DFT results

Q: What does PBEsol, quasi-harmonic to first order give for cubic Tb₄Sb₃ [I4̄3d]?
A: The average αL (PBEsol, 300–1000 K) is 12.3 ppm/°C, the average linear thermal expansion coefficient at 300 K (PBEsol) is 11.8 ppm/°C, the average Grüneisen parameter at 300 K (PBEsol) is 1.65 and the (∂P/∂T)_V at 300 K from PBEsol is 2.55 MPa/K.

Q: What does HSE06 give for monoclinic TbRb₃F₆ [P2₁/c] (remark: 4f levels left out)?
A: The calculated energy band gap is 8.39 eV.

Task: estimate the r²SCAN result for rhombohedral AlMg₃Sr₂ [R3̄m].
Answer: E_form -0.13 eV/atom

Task: estimate the r2SCAN+U result for rhombohedral FeAgLi₂F₆ [R3].
Answer: theoretical density 4.22 g/cm3 and formation energy ΔEcp relative to the most competing phases 32 meV/atom

In experiments on AgO (C2/c), the volume is 13.33 Å³/atom (diffraction).
Q: What does HSE06 give for tetragonal argentic oxide [P4₂/mmc]?
A: The atomic volume is 14.6 Å³/atom.

Q: What does r²SCAN give for Rb2HgO2 [R-3m]?
A: The net spin moment is 0.00 Bohr magnetons per atom.

Task: estimate the r²SCAN result for hexagonal Hf₂CTe [P6₃/mmc].
Answer: atomic volume 17.6 Å³/atom

Q: What does r²SCAN give for cubic OsV₂Ta [F4̄3m]?
A: The atomic volume is 14.5 Å³/atom.

Task: estimate the r2SCAN+rVV10 result for tetragonal IrCa₂ [I4/mcm].
Answer: E_form -0.28 eV/atom

Q: What does isotropic Eliashberg theory in r2SCAN give for KCu4Se3 [P4/mmm]?
A: The superconducting critical temperature Tc from the isotropic Eliashberg equations is 0.0 K.

Q: What does linear response in PBEsol give for trigonal PdSb₅ [P3̄m1]?
A: The λ is 0.99.

Q: What does r²SCAN give for tetragonal RuYPO [P4/nmm]?
A: The E_form is -2.24 eV/atom.

Q: What does HSE06 give for triclinic PdTeIBr [P1̄]?
A: The calculated Eg (direct) is 1.26 eV.

Q: What does r2SCANh give for Tl2CdAs2Te5 [R3m]?
A: The calculated Eg (direct) is 1.03 eV and the theoretical density is 6.84 g/cm3.

Q: What does PBEsol give for PbBi2Te2 [P-3m1] (wavelength: 350, thickness: 10) (remark: only rough, in a semimetal)?
A: The median-to-maximum ratio of the plasma frequencies along the three principal axes is 1.

Measurements on MgSiO3 (Pbca) find a band gap of 8.8 eV (enstatite, 300 K, normal-incidence specular reflectance).
Task: estimate the HSE06 result for MgSiO3 [Pbca].
Answer: calculated Eg (direct) 6.77 eV

Q: What does HSE06 give for hexagonal TaCsNF₃ [P6̄2m]?
A: The calculated energy band gap is 2.78 eV.

Task: estimate the phonons alone in PBEsol, at 300 K result for La2CF [R-3m].
Answer: electron mean free path λ (300 K) 6.0 nm

Experiment gives V2O5 (orthorhombic, Pmmn) a cohesive energy of 3802 kJ/mol (atomization energy at 0 K). Experiment gives V2O5 (rhombic, Pmmn) a density of 3.357 g/cm³ (291 K).
Task: estimate the r²SCAN result for orthorhombic divanadium pentoxide [Cmcm].
Answer: theoretical density 2.92 g/cm3, formation energy ΔEcp relative to the most competing phases 59 meV/atom and E_coh per atom 5.78 eV/atom

Task: estimate the r²SCAN result for tetragonal Al₂InLu [P4/mmm].
Answer: atomic volume 19.8 Å³/atom

Q: What does PBEsol, at 300 K with vibrations give for tetragonal AcB₂C₂ [I4/mcm]?
A: The PBEsol volume at 300 K including vibrational effects is 12.29 Å³/atom.

Q: What does PBE give for tetragonal BeRhCaSi₂ [P4/nmm]?
A: The net spin moment is 0.00 Bohr magnetons per atom.

Task: estimate the PBE result for tetragonal PdNiSb [P4/nmm].
Answer: E_form -0.27 eV/atom

Q: What does HSE06 give for hexagonal AgBaP₃O₉ [P6̄c2]?
A: The calculated energy band gap is 4.92 eV.